At the MEAM (force field) level, MnFeCo₆ [P4/mmm, No. 123] shows a compression modulus of 200 GPa.

According to PET-MAD-S 1.6 (machine-learned potential), TiNb₂MoN₄ [P3m1, No. 156] has an E_form of -1.20 eV atom⁻¹.

At the PBE+D3(BJ) level, SiSSe [P3m1, No. 156] shows an elastic stiffness coefficient c44 of 12.21 GPa.

According to MACE-MPA-0 (machine-learned potential), ZrCoGe₂Si₂ [R3m, No. 160] has an E_form of -0.34 eV atom⁻¹.

According to PET-MAD-S 1.6 (machine-learned potential), Y₂AlAs₃ [P6̄m2, No. 187] has a mean atomic volume of 23.1 Å3/atom.

At the SevenNet-0 (machine-learned potential) level, ordered SnS₀.₅Se₀.₅ [P4/mmm, No. 123] shows a mean atomic volume of 26.4 Å3/atom.

At the SevenNet-l3i5+D3(BJ) (machine-learned potential) level, PbSi₅N₈ [R3̄m, No. 166] shows an E_form of -0.52 eV atom⁻¹.

According to PET-OMat-S (machine-learned potential), CdZnSSe [P3m1] (-1.5% biaxial strain in the (0001) plane) has a mean atomic volume of 24.4 Å3/atom.

According to PBEsol, InAlSb2 [P-4m2] has a mean atomic volume of 31.8 Å3/atom.

Experimentally, SnO2 (P42/mnm) has a C44 of 103.1 GPa (single crystal, 300 K), a Poisson's ratio of 0.29 (single crystal, Voigt-Reuss-Hill average of ultrasonic elastic constants), a longitudinal speed of sound of 7.14 km/s (rutile, polycrystal), a transverse speed of sound of 3.818 km/s (rutile, 298 K, Hill average from single-crystal constants, ultrasonic pulse) and a Debye temperature of 570 K. At the MACE-MPA-0+D3(BJ) (machine-learned potential) level, rutile SnO2 [P42/mnm] shows an elastic stiffness coefficient c44 of 87.97 GPa, a Poisson's ratio from the Hill-averaged bulk and shear moduli of 0.298, a polycrystalline longitudinal sound velocity of 6.629 km/s, a polycrystalline shear wave velocity of 3.556 km/s and a Debye temperature from elastic constants of 511.7 K.

At the rev-vdW-DF2 level, Ti₂Nb₃Mo₃ [Pmm2, No. 25] shows an average DOS within approximately ±0.2 eV of the Fermi level of 1.224 states/eV per atom.

According to PBEsol, vacancy-ordered double perovskite potassium hexabromoosmate has an average DOS within approximately ±0.2 eV of the Fermi level of 0.520 states/eV per atom, a spin polarisation near the Fermi level of -95.80 % and a largest single-site spin moment (m_max) of 1.154 Bohr magnetons.

In experiments on CuGaSe2 (I-42d), the volume is 21.76 Å³/atom (293 K, diffraction). According to r2SCAN, chalcopyrite copper gallium diselenide [I4̄2d, No. 122] has a mean atomic volume of 21.8 Å3/atom.

According to CHGNet 0.3.0 (machine-learned potential), Mn₂NiO₃ [P3̄m1, No. 164] (-0.8% axial strain in the [0001] direction) has a strain energy of 0.229 meV atom⁻¹ and a longitudinal stress in uniaxial tension (+) or compression (−) of -0.813 GPa.

At the HSE06 level, Au₂P₃ [C2/m, No. 12] (+4.5% axial strain in the [001] direction) (remark: doubtful: the gap is so narrow that the bands may be crossed or inverted) shows a calculated lowest direct bandgap of 0.577 eV.

At the WC level, VW3S8 [Imm2] shows a calculated energy band gap of 0.00 eV.